Computed values

ZrSiC2 (P3m1) was studied in GLLB-SC (remark: doubtful), where its effective mass of electrons equals 0.31 m0.

ZnSiN2 (P3m1) (-1% biaxial strain in the (0001) plane) was studied in PBEsol+U, where its effective mass of electrons equals 0.28 m0.

monoclinic BaMg4Sb4Sr (C2/m) was studied in GGA-PBEsol (remark: doubtful), where its effective mass of electrons equals 0.31 m0.

rhombohedral MgTe2Zn (R3m) was studied in GGA-PBEsol, where its effective mass of electrons equals 0.11 m0.

cubic Li3Sb (+3.6% [001]/[110] shear strain) was studied in GLLB-SC (remark: doubtful: differences from other cells or methods may come from unequal k-meshes, smearings or other settings), where its effective mass of electrons equals 0.36 m0.

tetragonal Al3AsP2 (I-4m2) (keeping the Ga3P2As lattice) was studied in GGA-PBEsol (remark: doubtful), where its effective mass of electrons equals 0.32 m0.

wurtzite AlP (P6_3mc) was studied in GGA-PBE, where its effective mass of electrons equals 0.32 m0.

trigonal GeMgN2 (P3m1) was studied in GGA-PBEsol (remark: doubtful: the gap is so narrow that the bands may be inverted), where its effective mass of electrons equals 0.11 m0.

Within optB88-vdW, trigonal Al6NP5 (P31m) is found to have an effective mass of electrons of 0.39 m0.

Within LDA, tetragonal AlAsB2P2 (I-4m2) (remark: doubtful) is found to have an effective mass of electrons of 0.37 m0.

Within LDA, hexagonal Li3P (P63/mmc) (+2% biaxial strain in the (11-20) plane, other dimensions held) is found to have an effective mass of electrons of 0.30 m0.

Within GGA-PBE, rock-salt NaBr (Fm-3m) is found to have an effective mass of electrons of 0.32 m0.

GaBNP (P3m1) (+3.6% biaxial strain in the (0001) plane, other dimensions held) was studied in GGA-PBEsol (remark: doubtful: the gap is so narrow that the bands may be inverted), where its effective mass of electrons equals 0.21 m0.

Within GLLB-SC, wurtzite ZnO (P63mc) (+1.2% biaxial strain in the (0001) plane) is found to have an effective mass of electrons of 0.23 m0. Experiment gives unstrained ZnO (P63mc) an electron mass of 0.28 m_e (density-of-states).

tetragonal MgO2Zn (P4/mmm) was studied in AM05+U, where its effective mass of electrons equals 0.26 m0.

w-BN (P63mc) (at 10 GPa) was studied in GFN1-xTB (tight binding), where its effective mass of electrons equals 1.04 m0.

zincblende CdSe (-2.4% [001] uniaxial strain) was studied in GGA-PBEsol, where its effective mass of electrons equals 0.05 m0. When CdSe (F-43m) is measured, the electron mass is 0.119 m_e (film, doped, 10.5 nm, 4.2 K, cyclotron resonance).

Within mBJ, Na2O (Fm-3m) (at 15 GPa) is found to have an effective mass of electrons of 0.55 m0.

rock-salt CsF (Fm-3m) (-3% biaxial strain in the (001) plane) was studied in LDA, where its effective mass of electrons equals 0.56 m0.

tetragonal B2NP (P-4m2) (-0.5% isotropic strain within the (001) plane) was studied in MS2, where its effective mass of electrons equals 0.35 m0.

trigonal AlN3ScY (P3m1) was studied in GGA-PBEsol (remark: doubtful: the gap is so narrow that the bands may be inverted), where its effective mass of electrons equals 0.27 m0.

BeTe (F-43m) (+0.5% uniaxial strain along [111]) was studied in PBE+D3(BJ), where its effective mass of electrons equals 0.29 m0.

Within GGA-PBEsol, CuAu-ordered GaAlAs2 (P-4m2) (-0.8% uniaxial strain along [001]) (remark: doubtful) is found to have an effective mass of electrons of 0.08 m0.

alpha-cristobalite O2Si was studied in GGA-PBE, where its effective mass of electrons equals 0.53 m0. As measured, O2Si (amorphous) has an electron mass of 0.5 m_e (film, tunnelling effective mass, thermally grown thin oxide, Fowler-Nordheim tunnelling).